First-principles data

Mo$_{2}$IrCo [P4/mmm, #123] was studied in r2SCAN meta-GGA, where its atomic volume equals 13.8 Å³/atom.
TaCu$_{5}$ [P4/mmm, #123] was studied in EAM (force field) (remark: without LO-TO splitting), where its highest Γ-point phonon frequency equals 261 1/cm.
Within r2SCAN+D3(BJ), the $\mathrm{P_{Se}}$ defect (site 1 of 4) in TaSe$_{2}$ (tantalum diselenide) [P-6m2, #187] (1 in 24) is found to have a lattice constant a of 3.447 Å, a unit cell dimension c of 25.56 Å, a ⟨d$_{NN}$⟩ (dopant site, 3-fold coordination) of 2.441 Å and a relative change in mean atomic volume of -0.321 %.
Within HSE06 hybrid DFT, a (11-20)-oriented SrPtO$_{3}$ surface [R-3, #148] (11.1 Å film) is found to have an electron affinity χ of 3.41 eV.
Within HISS, Mn$_{2}$GeBr$_{6}$ [C2/m, #12] is found to have a calculated electronic band gap of 3.97 eV.
a (100)-oriented LaRh$_{2}$P$_{2}$ surface [I4/mmm, #139] (4.1 Å film) was studied in r2SCAN+SOC, where its work function equals 3.97 eV.
Sn substituting for Sb in ScZn2SbO6 [R3] (1 in 4) was studied in DFT (PBEsol), where its calculated largest energy gap near the Fermi level equals 2.579 eV and its calculated energy of the lowest unoccupied state relative to the highest occupied state equals 0.000 eV.
Cd substituting for Al in AlNbO4 [I41md] (1 in 6) was studied in HSE06 hybrid DFT, where its calculated energy of the lowest unoccupied state relative to the highest occupied state equals 2.008 eV, its net spin magnetisation per cell equals 1 μB and its largest local spin magnetic moment μ$_{spin}$ equals 0.821 μB.
Within DFT (PBEsol), FrTe [Pbam] is found to have a calculated largest energy gap near the Fermi level of 0.943 eV and a calculated energy of the lowest unoccupied state relative to the highest occupied state of 0.943 eV.
The $\mathrm{Bi_{V}}$ defect in MoVSe$_{4}$ [P-3m1, #164] (1 in 6) was studied in r2SCAN+D3(BJ), where its density of electronic states g(E) within roughly 0.4 eV on either side of the Fermi level equals 0.209 states/eV per atom, its spin polarization near the Fermi level equals 17.96 %, its net spin magnetisation per cell equals 4.803 μB and its largest local spin magnetic moment μ$_{spin}$ equals 1.138 μB.
Within HSE06 hybrid DFT, CaCu4Zn4 [I4/m] is found to have a density of electronic states g(E) within roughly 0.2 eV on either side of the Fermi level of 0.305 states/eV per atom.
Within r2SCAN meta-GGA, InFeGa [Cmcm, #63] is found to have a density of electronic states g(E) within roughly 0.4 eV on either side of the Fermi level of 0.619 states/eV per atom, a spin polarization near the Fermi level of -30.53 % and a largest local spin magnetic moment μ$_{spin}$ of 2.133 μB.
Within WC, the $\mathrm{Bi_{Pb}}$ defect in PbRu$_{2}$TiO$_{6}$ [R3, #146] (1 in 4) (remark: doubtful: it includes the strain energy of another functional's geometry) is found to have a ΔE$_{sub}$ of 0.33 eV.
The (110) surface of MgSnSb2 [I-42d] (9.2 Å film) was studied in SCAN (remark: doubtful: it includes the strain energy of another functional's geometry), where its E$_{surf}$ equals 0.52 J m-2.
Within r2SCAN+D3(BJ), a (11-20)-oriented YAlCO surface [P6$_{3}$mc, #186] (5.1 Å film) is found to have a valence band maximum below the vacuum level of 3.49 eV.
Within HSE03, the (001) surface of Ca2MgO3 [Immm] (9.8 Å film) (remark: doubtful: it includes the strain energy of another functional's geometry) is found to have an E$_{surf}$ of 1.49 J m-2.
Within rVV10, the $\mathrm{Sn_{i}}^{0}$ defect in NbSnPtS$_{6}$ [P3m1, #156] (36-atom cell) is found to have a density of electronic states g(E) within roughly 0.4 eV on either side of the Fermi level of 0.287 states/eV per atom.
Within MACE-MPA-0 (machine-learned potential), FeNi6 [R-3] is found to have a lowest zone-centre optic mode frequency (negative when imaginary) of 164.4 1/cm.
Within HSE06 hybrid DFT, the $\mathrm{Ag_{Sn}}$ defect (3-fold site) in Sn$_{2}$Ge$_{4}$SeTe$_{5}$ [P3m1, #156] (1 in 6) is found to have a calculated largest energy gap near the Fermi level of 0.268 eV and a calculated energy of the lowest unoccupied state relative to the highest occupied state of 0.000 eV.
MgZrCo$_{2}$ [Fm-3m, #225] was studied in DFT (PBEsol), where its density of electronic states g(E) within roughly 0.4 eV on either side of the Fermi level equals 0.564 states/eV per atom.
Within HLE17, Cr$_{2}$FeGaN [P4/mmm, #123] is found to have a density of electronic states g(E) within roughly 0.4 eV on either side of the Fermi level of 0.715 states/eV per atom, a spin polarization near the Fermi level of -18.28 % and a largest local spin magnetic moment μ$_{spin}$ of 3.565 μB.
Within r2SCAN meta-GGA, the $\mathrm{Hf_{Zr}}$ defect in ZrMnFeP$_{2}$ [I-4m2, #119] (1 in 5) is found to have a ΔE$_{sub}$ of 0.33 eV.
A thin (11-20)-oriented layer of ordered Hg$_{0.5}$Zn$_{0.5}$S (about 8 Å thick (on the ordered crystal's own axes), with Te for the outermost S) was studied in r2SCAN meta-GGA, where its electron affinity χ equals 3.81 eV.
BaMnF4 [Cmc21] was studied in HSEsol (remark: not the ground state), where its largest local spin magnetic moment μ$_{spin}$ equals 4.419 μB. When it is measured, the ordered moment is 4.8 μB (for Mn, neutron diffraction).